DFT results

compound  symmetry  case  theory  remark  result  experimental value
Sc2YAl2N5  R3m  -  r2SCAN meta-GGA  without LO-TO splitting  highest zone-center phonon frequency 720 cm-1  -
In2Al2AsSb3  No. 25  -  vdW-DF2  -  volume 34 Å³/atom  -
LaO2  C2/m  -  DFT (PBEsol)  -  lowest optical phonon at the zone centre (negative if imaginary) 102.3 cm⁻¹  -
Mg3AgAl3Ge2  P-62m  -  PET-MAD-S 1.6 (machine-learned potential)  without LO-TO splitting  highest zone-center phonon frequency 316 cm-1  -
Na3H2At  I4/mmm  -  r2SCAN meta-GGA  -  lowest optical phonon at the zone centre (negative if imaginary) 57.19 cm⁻¹; mean electronic relative permittivity 3.415; long-wavelength refractive index (mean over directions) 1.848; birefringence (extraordinary less ordinary index) 0.009  -
Hf2MoFe  No. 225  -  HSEsol  -  calculated band gap 0.0 eV  -
AlGaNP  No. 1  +0.75% strain applied along the [100] axis  r2SCAN meta-GGA  -  lattice constant a 6.073 Å; lattice constant b 6.030 Å; lattice constant c 6.154 Å; density 3.840 g/cm³; mean distance to the nearest neighbour 2.051 Å; shortest distance from P to its first shell of neighbours 2.246 Å  -
Na5CuSbAs  No. 160  -  DFT (PBEsol)  doubtful  static dielectric constant 22  -
delafossite ScCuO2  No. 166  -1.6% strain applied along the [1-100] axis  HSE06 hybrid DFT  -  calculated smallest direct gap 3.630 eV  unstrained ScCuO2 (3-layer polytype, R-3m): optical gap = 3.88 eV (powder, UV-vis absorption spectra)
Fe2Co  No. 139  P = 4 GPa  MEAM (force field)  -  volume 11 Å³/atom  -
silver(I) perrhenate (AgReO4)  No. 82  -  r2SCAN meta-GGA  -  formation energy -1.3 eV/atom  AgReO4 (I41/a): formation enthalpy = -735.8 kJ/mol (evaluated thermochemical data)
Ga3PSb2  P3m1  at 0.5 GPa  SevenNet-l3i5 (machine-learned potential)  -  volume 26 Å³/atom  -
monoclinic hafnium(IV) oxide  -  -3.6% strain applied along the [100] axis  HSE06+BSE  -  refractive index at 589 nm with excitons 2.235  HfO2 (monoclinic, P21/c): refractive index = 2.01 (film, at 550 nm, spectroscopic ellipsometry)
wurtzite aluminum monophosphide  No. 186  -  r2SCAN meta-GGA  -  energy relative to the zinc blende structure 4.87 meV/atom  -
vacancy-ordered double perovskite rubidium hexabromotellurate(IV)  -  -  HSE06 hybrid DFT  -  lattice constant a 11.00 Å; density 3.882 g/cm³; mean distance to the nearest neighbour 2.963 Å  a = 10.774 Å (synchrotron powder X-ray diffraction)
ZrV2N3  No. 155  -  optB88-vdW  -  density of states within about 0.4 eV of the Fermi level 0.486 states/eV per atom  -
Ba2HFI2  No. 115  -  PET-MAD-S 1.6+D3(BJ) (machine-learned potential)  -  shear modulus (Hill average) 17.34 GPa; Young's modulus (Hill average) 43.78 GPa; elastic constant C11 57.45 GPa; elastic constant C12 21.39 GPa; elastic constant C13 23.11 GPa; elastic constant C33 34.48 GPa  -
LiCd2InSe4  I-42m  -  DFT (PBEsol)  -  elastic constant C33 53.55 GPa; elastic constant C44 21.03 GPa; highest zone-centre vibration of the computed cell 335.1 cm⁻¹; Poisson's ratio (Hill average) 0.344; longitudinal speed of sound in a polycrystal 3.422 km/s; transverse speed of sound in a polycrystal 1.667 km/s  -
Cd2Mg3S2Te3  R3m  +1% biaxial strain in the (0001) plane  HSE06 hybrid DFT  without LO-TO splitting  highest zone-center phonon frequency 309 cm-1  -
Sn2CuIn  No. 123  -  vdW-DF-cx  -  density of states within about 0.2 eV of the Fermi level 0.417 states/eV per atom  -
Ba2SrWO6  No. 12  -  SCAN+rVV10  -  volume 16 Å³/atom  -
PtCu2Al  No. 123  -  DFT-LDA  -  elastic constant C13 165.7 GPa; elastic constant C33 262.9 GPa; elastic constant C44 93.73 GPa; Poisson's ratio (Hill average) 0.345; longitudinal speed of sound in a polycrystal 5.063 km/s; transverse speed of sound in a polycrystal 2.462 km/s  -
ZrInAl2  No. 123  -  r2SCAN meta-GGA  -  formation energy -0.4 eV/atom  -
MnZnGe  No. 129  -  r2SCAN-L  not the ground state  net magnetic moment 0.8 μB/atom  -